C18H12P4 in P-1, No. 2, at a pressure of 1 GPa
functional: r2SCAN0
calculated smallest direct gap: 1.919 eV

HI3 in P2_1/m, No. 11
functional: PBEsol+D3
calculated smallest direct gap: 0.802 eV

CO2 in P4_2/mnm, No. 136, at a pressure of 0.5 GPa
functional: PBEsol0
calculated smallest direct gap: 9.533 eV

Sn4H8N2S2 in C2/c, No. 15, biaxial ε∥ = -2%, (001) plane
functional: DSH
calculated smallest direct gap: 3.556 eV

wurtzite CdTe, under +3.6% shear between [11-20] and [1-100]
functional: DSH
calculated smallest direct gap: 1.614 eV
lab value: CdTe (P63mc): band gap 1.47 eV (film, UV-Vis absorption)

CaIn2PbCl6 in R3
functional: MS2
calculated smallest direct gap: 3.727 eV

wurtzite BeO in P63mc, -3.6% uniaxial strain along [1-100], other dimensions held
functional: DFT-r2SCAN
calculated smallest direct gap: 8.770 eV
lab value: unstrained BeO (wurtzite, P63mc): band gap 10.5 eV (approximate value)

ordered Sn0.5Si0.375Ge0.125 in P3m1, No. 156, biaxial ε∥ = -0.75%, (0001) plane
functional: DFT-HSE06
calculated smallest direct gap: 0.874 eV
energy relative to the unstrained cell: 1.592 meV/atom
mean in-plane stress, positive in tension: -1.189 GPa